formula & space group & case & measured & theory & remark & result \\
\hline
Cu2CN2 & I4/mmm & -0.75% biaxial strain in the (100) plane & - & B3LYP & - & theoretical band gap 2.06 eV \\
γ-Ni3Mo & - & +1.5% shear strain between [010] and [001] & - & EAM (force field) & doubtful: it relaxed to a cell whose proportions differ from the given one's by over 8% & energy relative to the unstrained structure -1.752 meV/atom; τ -2.647 GPa \\
MoSSe & P-6m2, no. 187 & +1.5% biaxial strain in the (0001) plane & - & SevenNet-0+D3(BJ) (machine-learned potential) & - & energy relative to the unstrained structure 6.105 meV/atom; average in-plane stress (tensile positive) 3.458 GPa \\
In4NPAs2 & Cm & Cm order with 46% unlike pairs & - & r²SCAN+D3(BJ)-ATM & - & theoretical band gap 0.00 eV \\
Rh2Se3 (rhodium selenide) & R-3c, no. 167 & at 1.5 GPa & - & PET-OMat-S (machine-learned potential) & - & volume per atom 19.0 Å3/atom \\
In2GaAs3 (indium gallium arsenide) & P3m1, no. 156 & +4.5% biaxial strain in the (0001) plane, other dimensions held & - & DFT-PBEsol & doubtful: the gap is so narrow that the bands may be crossed or inverted & theoretical band gap 0.06 eV \\
Pt4TiTe6Se4 & P3m1, no. 156 & - & - & vdW-DF-cx & - & density of states within about 0.4 eV of the Fermi energy 0.387 states/eV per atom \\
CuMgPCl & Pmm2, no. 25 & at 6 GPa & - & DFT (LDA) & - & density of states within about 0.2 eV of the Fermi energy 0.196 states/eV per atom; mean Fermi speed 5.483 10⁵ m/s \\
YAl4N5 & R-3m & +1% biaxial strain in the (10-10) plane & - & DFT-PBE & - & energy relative to the unstrained structure 2.712 meV/atom; average in-plane stress (tensile positive) 4.563 GPa \\
MgTe & F-43m & - & - & DFT-PBE & - & mean clamped-ion dielectric constant 5.554; isotropically averaged refractive index n(λ → ∞) 2.357; ne − no 0.000 \\
HfTiO4 (hafnium titanium oxide) & C2/m, no. 12 & +2% biaxial strain in the (010) plane & - & DFT-PBE & - & energy relative to the unstrained structure 10.08 meV/atom; average in-plane stress (tensile positive) 5.882 GPa \\
Ba2PbSnO6 (barium lead tin oxide) & Fm-3m, no. 225 & - & - & DFT-PBE & - & volume per atom 15.6 Å3/atom \\
Pr2Mn2In intermetallic & Cmce, no. 64 & - & - & DFT-PBE & - & E_form 0.08 eV/atom \\
GeSnSTe & P4/mmm, no. 123 & - & - & vdW-DF-C09 & - & E_form -0.28 eV/atom \\
InGaAsSb & Pmm2 & - & - & PET-OMat-S (machine-learned potential) & - & volume per atom 29.9 Å3/atom \\
MgFe2O4 (magnesium iron oxide) & I41/amd, no. 141 & - & MgFe2O4 (P4122): volume = 9.98 Å³/atom (diffraction) & DFT-PBEsol & - & volume per atom 10.7 Å3/atom \\
MnFeNi6 intermetallic & Fm-3m, no. 225 & -2.25% biaxial strain in the (001) plane & - & DFT (LDA) & - & magnetic moment 1.16 μB/atom \\
CdMgS2 (cadmium magnesium sulfide) & R3m, no. 160 & +1.5% biaxial strain in the (0001) plane & - & DFT-PBE & - & volume per atom 25.0 Å3/atom \\
Ge7Si & Pmm2, no. 25 & - & - & Tersoff (force field) & - & volume per atom 22.3 Å3/atom \\
Co2NiSi6 (cobalt nickel silicide) & I4/mmm, no. 139 & +1% uniaxial strain along [100] & - & BLYP & - & density of states within about 0.2 eV of the Fermi energy 0.261 states/eV per atom \\
Ag2TaNbO6 (silver tantalum niobium oxide) & R-3, no. 148 & +2% uniaxial strain along [0001] & - & optB88-vdW & doubtful & harmonic mean of the directional hole effective masses 1.626 m_e \\
Ta4NbC5 (tantalum niobium carbide) & I4/mmm, no. 139 & +1.2% shear strain between [001] and [110] & - & PW91 & - & density of states within about 0.2 eV of the Fermi energy 0.324 states/eV per atom \\
Ta3Ru2Rh2Co5 intermetallic & Pmm2, no. 25 & +3% biaxial strain in the (001) plane, other dimensions held & - & MACE-MPA-0 (machine-learned potential) & - & energy relative to the unstrained structure 37.65 meV/atom; average in-plane stress (tensile positive) 13.78 GPa \\
Li2AgCd & F-43m & - & - & PET-OMat-S (machine-learned potential) & without LO-TO splitting & highest Γ-point phonon frequency 329 cm-1 \\
GeSi3C4 & Pmm2, no. 25 & -3% biaxial strain in the (001) plane, other dimensions held & - & r²SCAN+rVV10 & - & mean distance to the closest neighbouring atom 1.845 Å; shortest C–neighbor distance in the first coordination shell 1.522 Å; distance from C to its farthest first-shell neighbor 1.662 Å \\
W4CoAg intermetallic & R-3m, no. 166 & - & - & DFT (LDA) & - & density of states within about 0.2 eV of the Fermi energy 1.026 states/eV per atom; maximum local spin moment 0.000 Bohr magnetons \\
SnGeSSe & Pm, no. 6 & +2.25% shear strain between [010] and [100] & - & HSE06@PBE & - & theoretical band gap 0.95 eV \\
tetragonal SnK2Cl6 & - & -3% uniaxial strain along [001] & - & DFT-PBE & - & average electron effective mass 0.66 m_e \\
SnPbSeTe & R3m & -1.2% uniaxial strain along [0001] & - & rev-vdW-DF2 & - & volume per atom 30.7 Å3/atom \\
Cu2GaAlO4 (copper gallium aluminum oxide) & P-3m1, no. 164 & +2% biaxial strain in the (0001) plane, other dimensions held & - & DFT-PBEsol & - & average electron effective mass 0.52 m_e \\
VS2 (vanadium sulfide) & - & free-standing 2D crystal, on the lattice of WS2 & - & LDA (VWN) & - & maximum local spin moment 0.547 Bohr magnetons \\
Ti2PtNiSn2 & R3m & - & - & MACE-MPA-0 (machine-learned potential) & - & elastic stiffness c44 53.00 GPa \\